formula  space group  system  functional  remark  result  experiment
LaMgZn2  No. 38  -  HSEsol  -  volume 23.2 Å³ per atom  -
CuAu-I-type PtMn  -  uniaxially strained by -0.8% along [001]  MVS  doubtful: the run may have ended in a false, metastable or unconverged electronic or spin state  density of states within about 0.4 eV of the Fermi level 0.324 states/eV per atom; largest spin moment on one atom 4.116 μB  unstrained PtMn (tetragonal, P4/mmm): ordered moment 4.3 μB (for Mn, 290 K)
Ti2NbRh3  No. 123  -  HSE06  -  lowest optical phonon at the zone centre (negative if imaginary) 55.79 cm⁻¹  -
NaCuS  No. 129  -  PET-OMAD-S (machine-learned potential)  -  bulk modulus 50 GPa  -
Rh2CoAl3  P4/mmm  -  r2SCAN+rVV10  -  magnetic moment 0.08 μB per atom  -
LiNaAl2S4  No. 82  -  revTPSS  -  volume 21.5 Å³ per atom  -
Ca2ZnPAs  No. 36  -  r²SCAN  -  density 3.650 g/cm³; mean distance to the nearest neighbour 2.637 Å; lattice constant a 4.108 Å; lattice constant b 15.56 Å; lattice constant c 7.159 Å; mean distance from Zn to its 4 nearest neighbours 2.544 Å  -
rocksalt TiN  No. 225  biaxially strained by +2% in the (111) plane, cell otherwise fixed  LDA  -  lowest optical phonon at the zone centre (negative if imaginary) 505.5 cm⁻¹  -
ScAlN2  No. 123  biaxially strained by +1.6% in the (001) plane, cell otherwise fixed  r²SCAN  -  lowest optical phonon at the zone centre (negative if imaginary) -45.27 cm⁻¹  -
CuAl2-type Zr2Ni  -  -  MACE-MPA-0 (machine-learned potential)  -  formation energy -0.33 eV per atom  formation enthalpy -93.61 kJ/mol (298 K, direct synthesis calorimetry)
CdHgS2  Pmn21  -  PBEsol  doubtful: two programs disagree under PBEsol  mean lattice thermal conductivity at 300 K 1.623 W/(m K); mean lattice thermal conductivity at 300 K with a single isotope of each element 1.636 W/(m K)  -
Ti8NbVCo2  No. 139  -  LDA  -  density of states within about 0.4 eV of the Fermi level 1.552 states/eV per atom  -
Rh3As2  P-3m1  -  LDA  -  volume 15.1 Å³ per atom  -
MnOs2Al3  No. 65  lattice fixed to that of MnFe2Al3  HSE06  -  density of states within about 0.4 eV of the Fermi level 0.362 states/eV per atom; largest spin moment on one atom 3.749 μB  -
GaAl3N4  No. 12  under biaxial strain of -3% in the (001) plane  r²SCAN  -  energy relative to the unstrained cell 30.84 meV/atom; mean in-plane stress, positive in tension -20.26 GPa  -
MgIr2Sn2  No. 164  -  HSE06  -  computed band gap 0.00 eV  -
YBiO2I2  No. 99  under biaxial strain of +3% in the (001) plane  MACE-MPA-0+D3(BJ) (machine-learned potential)  -  energy relative to the unstrained cell 17.09 meV/atom; mean in-plane stress, positive in tension 3.638 GPa  -
Ba2CuZnO4  P4/mmm  -  PBEsol  -  computed band gap 0.00 eV  -
Ba2Cu3S5  Cmmm  +3% biaxial strain in the (001) plane  PBEsol  -  lattice constant a 4.720 Å; lattice constant b 24.10 Å; lattice constant c 4.216 Å; density 4.332 g/cm³; mean distance to the nearest neighbour 2.439 Å; shortest distance from S to its first shell of neighbours 2.217 Å  -
Ga3AlPAs3  No. 25  under biaxial strain of +1% in the (001) plane  PBEsol  without LO-TO splitting  highest zone-center phonon 409 cm⁻¹  -
BaMg2P2  No. 70  -  HSE06  -  computed smallest direct gap 1.648 eV  -
CdLa3O  No. 221  uniaxially strained by +1% along [110]  optB88-vdW  -  volume 26.3 Å³ per atom  -
Cd2TaAlB8  P6/mmm  -  rev-vdW-DF2  -  density of states within about 0.4 eV of the Fermi level 0.203 states/eV per atom  -
CrCuTe4  No. 10  under biaxial strain of +3% in the (100) plane  HSEsol  -  volume 26.7 Å³ per atom  -